vdW-DF3-opt2 gives CsCl-type RuAl ((110)-plane biaxial strain: +0.75%) a theoretical Eg of 0.00 eV. When unstrained RuAl (Pm-3m) is measured, the band gap is 0 eV (metallic, no gap).

LDA gives rhombohedral In₂Ga₃N₄Sb in #160 a theoretical Eg of 0.00 eV.